Calculated properties

Q: What does r²SCAN give for ordered Hf1.5Zr0.5ZnN (space group Cm, monoclinic)?
A: The average volume per atom is 16 Å³/atom.

Q: What does GGA-PBEsol give for AsGeTi (space group I4mm, tetragonal)?
A: The Debye temperature from elastic constants is 520.7 K.

Q: What does GGA-PBEsol give for Cd2HgSSeTe (space group C2, monoclinic) (remark: doubtful: it relaxed to a cell whose proportions differ from the given one's by over 8%)?
A: The highest Gamma-point phonon wavenumber of the calculated cell is 265.1 cm⁻¹ and the mixing energy relative to Cd2HgSeTe2 and Cd2HgSeS2 in the Imm2 structure is 6.601 meV atom⁻¹.

Q: What does PBEsol+D3 give for trigonal BaSi2 (ε_biax = +0.75% in the (0001) plane)?
A: The average volume per atom is 24 Å³/atom.
Experimentally, unstrained BaSi2 (P-3m1) has a volume of 25.20 Å³/atom (diffraction).

Task: estimate the r²SCAN result for A15 SiV3 ([111] axis strained uniaxially by +1.6%).
Answer: lattice parameter along the a axis 4.686 Å, mass per unit volume 5.842 g/cc, average nearest-neighbor distance 2.412 Å, minimum distance from Si to its nearest neighbors 2.619 Å, distance from Si to its farthest first-shell neighbor 2.620 Å and strain averaged over the two transverse directions -0.563 %
In experiments on unstrained SiV3 (A15, Pm-3n), a = 4.723 Å (with 0.4% Fe, Mn). In experiments on unstrained SiV3 (cubic, Pm-3n), the density is 5.74 g/cm³.

Task: estimate the r²SCAN result for Mg2O4Si (space group P-3m1, trigonal) (ε_biax = +1% in the (0001) plane).
Answer: average volume per atom 11 Å³/atom
In the lab, unstrained Mg2O4Si (Pnma) shows a volume of 10.37 Å³/atom (295 K, diffraction).

Task: estimate the r²SCAN result for O6PtSrTe (space group P312, trigonal) (-4.5% biaxial (0001) strain at constant perpendicular cell length) (remark: without LO-TO splitting).
Answer: highest optical phonon frequency at Γ 729 cm⁻¹

Q: What does r2SCAN+rVV10 give for AuScTe3 (space group Cmc21, orthorhombic)?
A: The DOS near E_F (about ±0.2 eV) is 0.463 states/eV per atom.

Q: What does vdW-DF-C09 give for AuF6Rb (space group R-3, rhombohedral)?
A: The bulk modulus B is 30 GPa.

Q: What does HSE give for NbVTa2 (space group Fm-3m)?
A: The lowest optical phonon frequency at Γ (imaginary shown as negative) is 115.0 cm⁻¹.

Task: estimate the AM05 result for Ba2Nb2O7 (space group C2/m, monoclinic) (under an applied pressure of 4 GPa) (remark: doubtful: it relaxed to a cell whose proportions differ from the given one's by over 8%).
Answer: average volume per atom 18 Å³/atom

Q: What does r2SCAN+SOC give for BeSn2Te4Zn (space group C2/m, monoclinic)?
A: The DOS near E_F (about ±0.2 eV) is 0.227 states/eV per atom.

Task: estimate the r²SCAN result for BaRhGa (space group P4/nmm).
Answer: DOS near E_F (about ±0.2 eV) 0.243 states/eV per atom, G_VRH 17.79 GPa, E_VRH 43.24 GPa, elastic tensor component C11 94.57 GPa, elastic tensor component C12 34.12 GPa and elastic tensor component C13 11.98 GPa

Q: What does r²SCAN give for SnSi2 (space group P2/m)?
A: The computed lowest direct bandgap is 0.153 eV.

Q: What does PBEsol+DMFT give for CuFeNi3Pt (space group P4mm, tetragonal)?
A: The max. long-lived d moment (PM state) is 2.400 μ_B and the largest equal-time local magnetic moment of any d shell is 2.692 μ_B.

Task: estimate the HSE06+D3(BJ) result for P2S3 (space group P21/c) (on the lattice of As2S3).
Answer: computed VBM–CBM gap 3.0 eV